Simulation summary

rigid-ion Morse (force field) run on SrCaTi2O6 (I-42m), +4.5% shear strain between [100] and [001] finished: lowest q = 0 optical phonon frequency ν_opt (minus sign if imaginary) = -32.53 1/cm
PW91 run on AlGaN2 (R3m) finished: me* = 0.21 mₑ
PBEsol run on Hf2Si2PI (P4mm) finished: cell volume per atom = 18.7 Å^3/atom
SCAN run on HfO6Sr2Ti (Pmm2), (001) plane strained biaxially by +1.5% finished: harmonic average of the effective mass of holes over crystal directions = 1.435 mₑ
HSE03 run on Al2As6Ga5Sb (R3m) finished: theoretical direct band gap = 0.433 eV
PBE run on CoNiSi4 (C2/m), ε = +3% along [001], all other strain components zero finished: DOS within ~0.4 eV of EF = 0.212 states/eV per atom, energy difference ΔE with respect to the unstrained lattice = 8.913 meV/atom, tension-positive uniaxial stress = 7.123 GPa
r2SCAN run on HfS2Se2Sn, isolated sheet (remark: doubtful: the gap is so narrow that the bands may be crossed or inverted) finished: theoretical direct band gap = 0.811 eV
r2SCAN run on O6PbSrTiZr (P4mm) (remark: doubtful: it includes the strain energy of another functional's geometry) finished: enthalpy of formation = -3.10 eV atom⁻¹
PBE run on Si9Sn5 (R3m), uniaxial strain ∥ [11-20]: +1.2% finished: DOS within ~0.4 eV of EF = 0.070 states/eV per atom, energy difference ΔE with respect to the unstrained lattice = 1.098 meV/atom, tension-positive uniaxial stress = 1.155 GPa
PBEsol run on Ba2ZrSnO6 (P4/mmm), on the lattice of Sr2ZrSnO6 finished: C33 = 363.2 GPa, C44 = 97.59 GPa
r2SCAN+D3(BJ) run on CuLaO6Zr2 (P4/mmm) finished: enthalpy of formation = -3.02 eV atom⁻¹
PET-OMat-S (machine-learned potential) run on BeCdSSe (R3m) (remark: without LO-TO splitting) finished: highest optical phonon frequency at Γ = 511 1/cm
EAM (force field) run on Al2Cu (P-3m1), (0001) plane strained biaxially by +1% finished: cell volume per atom = 14.0 Å^3/atom [lab value: unstrained Al2Cu (I4/mcm): volume = 14.96 Å³/atom (diffraction)]
PBEsol run on BaSrMn2O6 (P63/mmc), +1% biaxial strain in the (0001) plane (remark: not the ground state) finished: largest local magnetic moment (spin contribution) = 2.643 μ_B, energy difference ΔE with respect to the unstrained lattice = 1.909 meV/atom, mean in-plane stress σ∥ (positive = tensile) = 2.703 GPa
PET-OMAD-S (machine-learned potential) run on PdNi3Sn2Si2 (Pm), -1.5% biaxial strain in the (001) plane finished: cell volume per atom = 14.9 Å^3/atom
PBE run on Cu2PbSe4Sn (I-4) finished: ρ = 5.777 g/cm³, mean NN distance = 2.545 angstrom, cell parameter a = 6.018 angstrom, lattice parameter c = 12.20 angstrom, mean Sn-site bond distance (CN = 4) = 2.643 angstrom
PBE run on GePdPt5Si5 (Pm) finished: mean Pd-site bond distance (CN = 6) = 2.553 angstrom
HSE06 run on HfLa2N2S2 (P-6m2) finished: theoretical direct band gap = 0.924 eV
PBEsol run on As3Ga4P (Amm2), (001) plane strained biaxially by +1.5% finished: me* = 0.04 mₑ [lab value: GaP0.25As0.75 (alloy, F-43m): electron mass = 0.15 m_e (5.7e+18 carriers per cm³, 300 K, n-type, reflectivity and Faraday rotation)]
SevenNet-l3i5 (machine-learned potential) run on BaS2Zr (R-3m), uniaxial strain ∥ [1-100]: +2.25% finished: energy difference ΔE with respect to the unstrained lattice = 1.717 meV/atom, tension-positive uniaxial stress = 1.043 GPa
PBE run on O5SiW (Pm) (remark: doubtful) finished: me* = 2.37 mₑ
PBE+D3(BJ) run on MgZnNBr (R3m), at 0.5 GPa finished: me* = 0.16 mₑ
PET-OMAD-S (machine-learned potential) run on GeTa (F-43m) finished: cell volume per atom = 24.1 Å^3/atom
PET-OMat-S (machine-learned potential) run on Ge2NiPd (P2_1/m) finished: Hill shear modulus = 44.64 GPa, polycrystalline Young's modulus (Hill) = 119.6 GPa